DFT results

formula  space group  case  functional  remark  result  experiment
Heusler Co2FeGe  -  j: 0.4, double counting: fixed, bands: pbesol, kelvin: 600  PBEsol+DMFT at 600 K with J = 0.4 eV and a fixed double counting, paramagnetic  -  DMFT bandgap Eg in the PM phase 0.0 eV; largest dynamically screened local magnetic moment along a single axis in the paramagnetic phase (DMFT) 1.99 μ_B; largest DMFT instantaneous on-site magnetic moment (z component) 2.33 μ_B  -
orthorhombic B6Fe5  Cmmm  -  PBEsol+DMFT at 600 K with a fixed double counting, paramagnetic  -  DMFT bandgap Eg in the PM phase 0.0 eV; mass enhancement m*/m from DFT+DMFT 2.65; coefficient of the T-linear electronic heat capacity per formula unit in DMFT 97.7 mJ/(mol K²); largest DMFT instantaneous on-site magnetic moment (z component) 1.91 μ_B; largest dynamically screened local magnetic moment along a single axis in the paramagnetic phase (DMFT) 0.98 μ_B  -
Rh3B  Pnma  -  r2SCAN+DMFT at 600 K with a fixed double counting, paramagnetic  -  DMFT bandgap Eg in the PM phase 0.0 eV; mass enhancement m*/m from DFT+DMFT 1.25; coefficient of the T-linear electronic heat capacity per formula unit in DMFT 13.4 mJ/(mol K²); largest DMFT instantaneous on-site magnetic moment (z component) 1.28 μ_B; largest dynamically screened local magnetic moment along a single axis in the paramagnetic phase (DMFT) 0.15 μ_B  -
orthorhombic BiCoO3 (bismuth cobaltite)  Pnma  u: 6.9, double counting: following, bands: pbesol, kelvin: 600  PBEsol+DMFT at 600 K with U = 6.9 eV, paramagnetic  -  DMFT bandgap Eg in the PM phase 2.2 eV; largest dynamically screened local magnetic moment along a single axis in the paramagnetic phase (DMFT) 3.64 μ_B; largest DMFT instantaneous on-site magnetic moment (z component) 3.68 μ_B  BiCoO3 (tetragonal perovskite, P4mm): band gap = 1.7 eV (powder, soft X-ray emission and absorption)
tetragonal AlGaMn  P4/nmm  double counting: fixed, bands: pbesol, kelvin: 600  PBEsol+DMFT at 600 K with a fixed double counting, paramagnetic  -  DMFT bandgap Eg in the PM phase 0.0 eV; largest dynamically screened local magnetic moment along a single axis in the paramagnetic phase (DMFT) 2.30 μ_B; largest DMFT instantaneous on-site magnetic moment (z component) 2.78 μ_B  -
orthorhombic B4Cr3  Immm  -  r2SCAN+DMFT at 600 K with a fixed double counting, paramagnetic  -  DMFT bandgap Eg in the PM phase 0.0 eV; mass enhancement m*/m from DFT+DMFT 1.44; coefficient of the T-linear electronic heat capacity per formula unit in DMFT 18.9 mJ/(mol K²); largest DMFT instantaneous on-site magnetic moment (z component) 1.96 μ_B; largest dynamically screened local magnetic moment along a single axis in the paramagnetic phase (DMFT) 0.46 μ_B  band gap = 0 eV (metallic, no gap)
hexagonal Si3Ti3V2  P6_3/mcm  -  PBEsol+DMFT at 600 K with a fixed double counting, paramagnetic  -  DMFT bandgap Eg in the PM phase 0.0 eV; mass enhancement m*/m from DFT+DMFT 1.22; coefficient of the T-linear electronic heat capacity per formula unit in DMFT 18.6 mJ/(mol K²); largest DMFT instantaneous on-site magnetic moment (z component) 1.84 μ_B; largest dynamically screened local magnetic moment along a single axis in the paramagnetic phase (DMFT) 0.19 μ_B  -
trigonal CrSe4Zr  P3m1  double counting: fixed, kelvin: 600  r2SCAN+DMFT at 600 K with a fixed double counting, paramagnetic  -  DMFT bandgap Eg in the PM phase 0.0 eV; largest dynamically screened local magnetic moment along a single axis in the paramagnetic phase (DMFT) 2.50 μ_B; largest DMFT instantaneous on-site magnetic moment (z component) 2.95 μ_B  -
Zr3Co  Cmcm  -  PBEsol+DMFT at 600 K with a fixed double counting, paramagnetic  -  DMFT bandgap Eg in the PM phase 0.0 eV; mass enhancement m*/m from DFT+DMFT 1.07; coefficient of the T-linear electronic heat capacity per formula unit in DMFT 12.8 mJ/(mol K²); DMFT instantaneous local magnetic moment 1.435 μ_B; DMFT persistent local moment 0.13 μ_B  -
Hf2Mn3Ir  R-3m  -  r2SCAN+DMFT at 600 K with a fixed double counting, paramagnetic  -  DMFT bandgap Eg in the PM phase 0.0 eV; largest DMFT instantaneous on-site magnetic moment (z component) 2.43 μ_B; DMFT persistent local moment 1.39 μ_B  -
monoclinic C3Cr2Tb2  C2/m  -  r2SCAN+DMFT at 600 K with a fixed double counting, paramagnetic  4f levels left out; 4f moments left out  DMFT bandgap Eg in the PM phase 0.0 eV; mass enhancement m*/m from DFT+DMFT 1.20; coefficient of the T-linear electronic heat capacity per formula unit in DMFT 12.2 mJ/(mol K²); DMFT instantaneous local magnetic moment 1.863 μ_B; DMFT persistent local moment 0.23 μ_B  -
L12 FeNi3  Pm-3m  -  r2SCAN+DMFT at 600 K with a fixed double counting, paramagnetic  -  DMFT bandgap Eg in the PM phase 0.0 eV; largest DMFT instantaneous on-site magnetic moment (z component) 2.75 μ_B; largest dynamically screened local magnetic moment along a single axis in the paramagnetic phase (DMFT) 2.51 μ_B  -
Mg3MnNi2  Fd-3m  -  PBEsol+DMFT at 600 K with a fixed double counting, paramagnetic  -  DMFT bandgap Eg in the PM phase 0.0 eV; largest DMFT instantaneous on-site magnetic moment (z component) 3.37 μ_B; largest dynamically screened local magnetic moment along a single axis in the paramagnetic phase (DMFT) 3.16 μ_B  -
monoclinic FeMnSi2  P2_1  -  r2SCAN+DMFT at 600 K with a fixed double counting, paramagnetic  -  DMFT bandgap Eg in the PM phase 0.0 eV; largest DMFT instantaneous on-site magnetic moment (z component) 1.85 μ_B; DMFT persistent local moment 0.47 μ_B  -
Fe3Ni  P4/mmm  -  PBEsol+DMFT at 600 K with a fixed double counting, paramagnetic  -  DMFT bandgap Eg in the PM phase 0.0 eV; largest DMFT instantaneous on-site magnetic moment (z component) 2.57 μ_B; DMFT persistent local moment 2.20 μ_B  -
V8Mn2Fe  C2/m  double counting: fixed, bands: pbesol, kelvin: 600  PBEsol+DMFT at 600 K with a fixed double counting, paramagnetic  -  DMFT bandgap Eg in the PM phase 0.0 eV; mass enhancement m*/m from DFT+DMFT 1.32; coefficient of the T-linear electronic heat capacity per formula unit in DMFT 29.7 mJ/(mol K²); largest dynamically screened local magnetic moment along a single axis in the paramagnetic phase (DMFT) 0.34 μ_B; largest DMFT instantaneous on-site magnetic moment (z component) 2.07 μ_B  -